At the r²SCAN+U level, Ti<sub>3</sub>NbO<sub>8</sub> (C2/m) shows a B<sub>0</sub> of 225 GPa. According to r2SCAN, ScPt<sub>2</sub>In<sub>7</sub> (I4/mmm) has a DOS(E<sub>F</sub>) (with SOC) of 0.39 per eV per atom. According to r2SCAN, Pd9Sn2Te (P4/mmm) has a g(E<sub>F</sub>) of 0.39 per eV per atom. According to r2SCAN, YMnCuGe<sub>2</sub> (I-4m2) has a L* of 74, a CIE 1976 a* coordinate of 1, a b* (CIELAB color) of 3 and a C* (CIELAB color) of 3. According to r²SCAN+rVV10, NiPS3 (C2/m) has a Pugh's ratio B/G of 1.57, a speed of sound (longitudinal) of 4.73 km/s, a transverse sound velocity of 2.78 km/s, a Debye-averaged speed of sound of 3.08 km/s, a Debye temperature of 347 K and a minimum lattice thermal conductivity κ<sub>min</sub> of 0.82 W m-1 K-1. Measurements on it find a Debye temperature of 210 K (layered van der Waals honeycomb, single crystal, calorimetric, specific heat). At the HSE06 level, Ni(C2H8N2)(C2O4) (C2/m) shows a computed bandgap energy of 3.80 eV. At the r2SCAN level, Ti<sub>4</sub>FeRh<sub>5</sub> (P4/mmm) shows an ε″ (interband, 3 eV) of 23 and an ε″ (interband, 5 eV) of 11. According to r2SCAN, DyIrGe<sub>2</sub> (Immm) has a g(E<sub>F</sub>) of 0.28 per eV per atom. At the r2SCAN level, Li<sub>4</sub>MgReO<sub>6</sub> (C2) shows a m<sub>e</sub>* (6° from [100]) of 2.3 m_0, an electron effective mass at 6° from the normal to the ab plane of 7.2 m_0 and an electron effective mass along b of 22 m_0. At the r2SCAN level, AgCu<sub>2</sub>TiS<sub>4</sub> (I-42m) shows a per-atom electron population of the occupied S(3p) states of 4.8 and an E<sub>F</sub>-referenced center of mass of the occupied S 3p partial DOS of -3.23 eV. At the r²SCAN+rVV10 shifted to the HSE06 gap level, Sr<sub>5</sub>Bi<sub>3</sub>H (I4/mcm) shows a n(E ⊥ c) at 589 nm of 3.75 and a real part of the refractive index for E ∥ c at 589 nm of 4.09. At the r²SCAN shifted to the HSE06 gap level, Sm<sub>2</sub>FeN<sub>3</sub> (Immm) shows a zero-frequency electronic refractive index of 3.47, a clamped-ion dielectric permittivity ε(∞) of 12.0, an index of refraction at 589 nm of 4.48, a long-wavelength Δn of 0.295, a Δn at 589 nm of 2.747 and a photon energy hν at the 1 per micron onset of direct absorption of 1.27 eV.